With r2SCAN+rVV10, we obtain for Sn2GeTe2Se (P3m1) a magnetic moment of 0.00 μB per atom.
Calculations on tetragonal ThRhBC (#129) with r2SCAN yield a magnetic moment of 0.00 μB per atom.
With r2SCAN, we obtain for the (100) surface plane of tetragonal Ru2ZrSb (#139) a surface formation energy of 1.22 J/m^2.
With r2SCAN, we obtain for the (0001) surface plane of rhombohedral Cu2Hf5S12 (#166) a surface formation energy of 0.03 J/m^2.
With RPBE adsorption energies and vibrations in a desorption rate by detailed balance, we obtain for Pt/Ru(0001), 90 °C a desorption temperature (Td) of 225 K.
With r2SCAN, we obtain for rhombohedral SrCeN2 (#166) a crystallographic density Dx of 6.19 g/cm3, an energy relative to the most stable decomposition products of -115 meV atom⁻¹ and an E_coh of 5.24 eV per atom.
Calculations on ZnTe:Ag ([Ag] = 10^18 cm⁻³, growth temperature 1000 °C, anion share 0.4) with VASP (PBEsol) yield a log₁₀ of the hole density in cm⁻³ of 18.75, a solid solubility as log10(atoms/cm³) of 19.84 and a μ − μ_sat of -0.689 eV.
Calculations on Te on I's site in LiSr2NI2 (P-3m1) with the study of a defect (r2SCAN+rVV10, against HSE06's band edges, with one trapped carrier's self-interaction removed) yield a mid-gap defect formation energy in the most favourable chemical-potential limit of 1.07 eV, an acceptor-related photoluminescence band maximum ħω_max of 2.05 eV and a classical capture barrier of 2.44 eV.
Calculations on tetragonal DyFe2Si2 (#139) with r2SCAN (remark: 4f moments left out) yield a max. atomic moment of 2.60 μB, a spontaneous magnetization of 0.75 T, a magnitude of the spin polarisation of the Fermi-level density of states of 12 % and a FM stabilisation energy against the most favourable competing order of 38 meV per magnetic atom.
With r2SCAN, we obtain for rhombohedral NaMgH3 (#167) a hydrogenic donor binding energy of 39.99 meV, a hydrogenic donor radius of 12.5 angstrom and a total (electronic + ionic) dielectric constant ε0 for screening of a point charge of 14.7.
Calculations on tetragonal SrCl2 (#113) with r2SCAN+rVV10 yield a hole self-trapping energy of 1.17 eV and a self-trapped hole (STH) level above Ev of 2.88 eV.
Calculations on hexagonal BaAgSb (#194) with r2SCAN+rVV10 yield a theoretical smallest direct band-gap energy Eg,dir of 0.78 eV.
Calculations on Li2CdSiO4 (Pmn21) with LDA yield a volume of 10.4 Å³ per atom. When Li2CdSiO4 (Pnma) is measured, the volume is 11.11 Å³/atom (diffraction).
Calculations on the H3CO–Si(O)(O)–Si–OH surface dimer under +2% strain with VASP (PBE, half hole) yield an O 1s binding energy shift of 0.30 eV and a Si 2p binding energy shift of the left atom of 2.44 eV.
With r2SCAN hyperfine tensor, we obtain for NV⁻ in diamond at (+1.5, +1.5, +1.5)% strain a b(¹³C) at C1 of 28.7 MHz.
Calculations on −2% strained Pt(111) with a surface layer of Au with VASP (RPBE) yield a min. ΔEex with the 2nd layer of 0.25 eV, a residual of OH from the linear scaling relationship (LSR) of 0.21 eV, an oxygen reduction overpotential of 0.829 V and a U_diss of 1.56 V.
Calculations on cubic PaAu2Pb (#225) with r2SCAN yield a volume of 22.9 Å³ per atom.
Calculations on triclinic TaSe2Cl2 (#2) with r2SCAN+rVV10 yield a ΔHf of -1.10 eV per atom.
With r2SCAN+rVV10, against HSE06's band edges, we obtain for interstitial hydrogen in tetragonal KMgP (#129) a donor ionization energy of 1.04 eV, an interstitial hydrogen acceptor energy EA − EV of 1.54 eV and a deepest defect energy level (above the VBM or below the CBM, whichever is closer) of 1.04 eV.
Calculations on trigonal K2BaTe2 (#164) with r2SCAN+rVV10 yield a crystallographic density Dx of 3.64 g/cm3, an energy relative to the most stable decomposition products of 47 meV atom⁻¹ and an E_coh of 3.34 eV per atom.
With r2SCAN, we obtain for ScFe6B6 (Cmmm) a crystallographic density Dx of 6.12 g/cm3, an energy relative to the most stable decomposition products of 130 meV atom⁻¹, an E_coh of 5.62 eV per atom and a N(EF) of 0.34 per eV per atom.
Calculations on triclinic TaS2Br2 (#2) with r2SCAN+rVV10 yield an exfoliation energy normalised by in-plane area of 14.2 meV/Å^2.
Calculations on the (100) surface plane of tetragonal Sc2Ru (#140) with PBE yield a work function φ of 2.49 eV.
With r2SCAN, we obtain for Ca2AlNbO6 (R-3) a ΔHf of -3.29 eV per atom.